Simulation summary

Task: estimate the DFT (PBEsol) result for the (11$\bar{2}$0) facet of GaTlZnO$_4$ (space group R3m, No. 160) (5.1 Å film).
Answer: ionization energy 5.88 eV

Task: estimate the PW91 result for the (110) facet of AlMoTi$_2$ (space group Fm$\bar{3}$m, No. 225) (8.9 Å film) (remark: doubtful: it includes the strain energy of another functional's geometry).
Answer: surface energy 2.01 J/m2

Task: estimate the DFT (PBEsol) result for a neutral Ge interstitial in Sn3CGe2 (space group P3m1) (24-atom cell).
Answer: largest shift of a host atom 0.815 Å

Q: What does r2SCAN meta-GGA give for SnZr$_3$Si$_4$S$_2$O$_{14}$ (space group Pm, No. 6)?
A: The energy of mixing from Zr2Si2SO7 and Sn2Si2SO7 in the Cm structure is -10.37 meV/atom.

Q: What does MACE-MPA-0+D3(BJ) (machine-learned potential) give for Rh2O3(II)-type alumina?
A: The energy of formation is -3.18 eV/atom.
In the lab, Al2O3 (corundum (α), R-3c) shows a formation enthalpy of -399.09 kcal/mol (298 K).

Task: estimate the TPSS result for the point defect As$_{Si}$ in trichromium silicide (space group Pm$\bar{3}$n, No. 223) (25% As).
Answer: density of states within about 0.4 eV of the Fermi level 0.714 states/eV per atom

Task: estimate the DFT (PBEsol) result for SnGeO$_4$ (space group P$\bar{4}$2$_1$m, No. 113).
Answer: calculated band gap 0.99 eV

Q: What does DFT (PBE) give for Nb$_2$LiKO$_6$ (space group R3, No. 146) (remark: doubtful: it includes the strain energy of another functional's geometry)?
A: The energy of formation is -2.52 eV/atom.

Task: estimate the EAM (force field) result for the (001) facet of Mo$_5$Ti$_2$ (space group C2/m, No. 12) (13.9 Å film).
Answer: surface energy 2.57 J/m2

Task: estimate the revPBE result for the (11$\bar{2}$0) facet of Al$_6$Ag (space group R$\bar{3}$, No. 148) (7.5 Å film) (remark: doubtful: it includes the strain energy of another functional's geometry).
Answer: surface energy 0.78 J/m2

Q: What does DFT (PBEsol) give for Ir$_3$CaSrO$_8$ (space group R3m, No. 160)?
A: The energy of mixing from Ca2Ir3O8 and Sr2Ir3O8 in the R-3m structure is 3.471 meV/atom.

Task: estimate the DFT (PBE) result for the (11$\bar{2}$0) facet of CoPtO$_2$ (space group R$\bar{3}$m, No. 166) (8.6 Å film).
Answer: work function 4.73 eV

Task: estimate the PBE+rVV10L result for an ultrathin sheet of arsenic telluride.
Answer: ionization energy 4.75 eV

Task: estimate the DFT (PBEsol) result for the (100) surface of AuIn4 (space group C2/m) (12.3 Å film).
Answer: surface energy 0.53 J/m2

Task: estimate the DFT-LDA result for the (010) facet of Ti$_9$Se$_2$ (space group Pbam, No. 55) (7.7 Å film) (remark: doubtful: it includes the strain energy of another functional's geometry).
Answer: surface energy 1.67 J/m2

Q: What does DFT (PBE) give for Mo$_2$NbTaO$_8$ (space group P$\bar{1}$, No. 2)?
A: The mean distance from Nb to its 6 nearest neighbours is 2.059 Å.

Task: estimate the DFT (PBEsol) result for a (11-20) film of HfSe (about 9 Å thick, with O for the outermost Se).
Answer: mean distance to the nearest neighbour 2.389 Å, height between the outermost atoms 8.571 Å and distance from a replaced site to the nearest atom of the rest of the film 1.980 Å

Q: What does r2SCAN+rVV10 give for Ni$_2$Cl$_3$Br (space group C2/m, No. 12)?
A: The net moment is 0.67 μB/atom.

Task: estimate the DFT (PBEsol) result for InCo$_2$Zr$_2$ (space group P4/mbm, No. 127).
Answer: lattice constant a 7.094 Å, lattice constant c 3.261 Å, density 8.400 g/cm³, mean distance to the nearest neighbour 2.630 Å and shortest distance between two atoms 2.551 Å
When it is measured, a = 7.205, c = 3.316 Å (powder, X-ray diffraction).

Q: What does DFT (PBEsol) give for Zn$_2$Cd$_3$MgS$_6$ (space group C2, No. 5)?
A: The mean distance from Cd to its 4 nearest neighbours is 2.513 Å and the mean distance from Mg to its 4 nearest neighbours is 2.436 Å.

Task: estimate the PET-OMAD-S (machine-learned potential) result for Bi$_2$Sb$_2$SeTe$_5$ (space group Cm, No. 8) (remark: without LO-TO splitting).
Answer: top optical phonon 153 cm-1

Q: What does DFT (PBEsol) give for the neutral point defect Ta$_{i}$ in Ta$_2$LuLaO$_8$ (space group C2, No. 5) (24-atom cell)?
A: The net spin moment of the cell is 1 μB and the largest spin moment on one atom is 0.334 μB.

Q: What does r2SCAN meta-GGA give for P substituting for As in B2AlAsSb2 (space group P3m1) (1 in 4)?
A: The calculated widest gap near the Fermi level is 0.825 eV and the calculated gap between filled and empty levels is 0.825 eV.

Q: What does DFT (PBE) give for Rb$_8$SeS$_3$ (space group Pm$\bar{3}$m, No. 221)?
A: The transverse speed of sound in a polycrystal is 1.587 km/s and the elastic Debye temperature is 152.8 K.

Q: What does SevenNet-l3i5 (machine-learned potential) give for Mn$_4$VTi$_3$B$_4$ (space group Amm2, No. 38)?
A: The transverse speed of sound in a polycrystal is 4.397 km/s and the elastic Debye temperature is 679.6 K.

Task: estimate the r2SCAN meta-GGA result for the neutral point defect v$_{Ga}$ in gallium nitride (36-atom cell, N-rich) (remark: doubtful: it includes the strain energy of another functional's geometry).
Answer: defect formation energy 5.93 eV

Task: estimate the DFT-LDA result for a neutral Sn vacancy in TiSnS4 (space group P-3m1) (24-atom cell, from the pure elements) (remark: doubtful: it includes the strain energy of another functional's geometry).
Answer: defect formation energy 3.17 eV

Q: What does DFT (PBE) give for the (110) facet of B2 TiCo (space group Pm$\bar{3}$m, No. 221) (6.3 Å film) (remark: doubtful)?
A: The density of states within about 0.2 eV of the Fermi level is 0.753 states/eV per atom and the spin polarisation near the Fermi level is 3.24 %.

Q: What does r2SCAN meta-GGA give for As substituting for Te (3-fold site) in a sheet of GeIn2Te4 (1 in 16)?
A: The lattice constant a is 4.224 Å, the height between the outermost atoms is 10.85 Å, the mean distance from the doped site to its 3 nearest neighbours is 2.641 Å and the change in area per atom is -1.414 %.

Q: What does PBEsol+D3 give for an ultrathin sheet of GeSSe (space group P3m1, No. 156) (4 layers) (remark: doubtful)?
A: The work function is 5.98 eV.

Q: What does r2SCAN meta-GGA give for the (001) surface of galena (PbS) (space group Fm-3m) (8.9 Å film)?
A: The ionization energy is 4.50 eV.
In experiments on PbS (Fm-3m), the ionisation energy is 5 eV (photoemission threshold).

Q: What does r2SCAN meta-GGA give for the (100) facet of FeNi (space group C2/m, No. 12) (12.2 Å film)?
A: The work function is 4.91 eV.